* Ti$_{3}$O$_{4}$ (space group I4/mmm): r²SCAN cell volume per atom 10 Å3/atom
* LuCo$_{3}$B$_{2}$ (space group P6/mmm), non-spin-polarized: r²SCAN cell volume per atom 10 Å3/atom [experiment: LuCo3B2 (P6/mmm): volume = 10.77 Å³/atom (diffraction)]
* NiTi$_{2}$S$_{4}$ (space group Cm): r2SCAN+rVV10 cell volume per atom 17 Å3/atom
* Na2Tl2Pb (space group P41212): r²SCAN cell volume per atom 30 Å3/atom
* Ba$_{2}$ZrReO$_{6}$ (space group Fm$\bar{3}$m): PBE0 cell volume per atom 14 Å3/atom
* Ta$_{3}$V$_{2}$Ga$_{3}$C (space group P6$_{3}$/mcm): PBE cell volume per atom 14 Å3/atom
* ordered Ba$_{0.5}$Sr$_{0.5}$O (space group Fd$\bar{3}$m): r²SCAN cell volume per atom 19 Å3/atom
* Ta$_{2}$Ni$_{3}$ (space group I4/mmm): r²SCAN cell volume per atom 14 Å3/atom
* SrHgSiS$_{4}$ (space group I$\bar{4}$): r2SCAN+rVV10 cell volume per atom 24 Å3/atom
* RbCuZrSe$_{3}$ (space group Cmcm): PBE cell volume per atom 26 Å3/atom
* Co$_{2}$FeBO$_{6}$ (space group Pnma): r2SCAN+U cell volume per atom 9 Å3/atom
* Ba$_{4}$Al$_{5}$Ge$_{3}$ (space group P$\bar{6}$m2): r²SCAN cell volume per atom 29 Å3/atom
* Sc$_{3}$O$_{3}$(AsO$_{4}$) (space group R3m): r²SCAN cell volume per atom 14 Å3/atom
* K$_{2}$CoCl$_{6}$ (space group Fm$\bar{3}$m): r2SCAN+U+rVV10 cell volume per atom 23 Å3/atom
* LaCo$_{3}$ (space group R$\bar{3}$m): PBE cell volume per atom 18 Å3/atom
* CON$_{2}$S$_{2}$ (space group C2/c): r2SCAN+D4 cell volume per atom 17 Å3/atom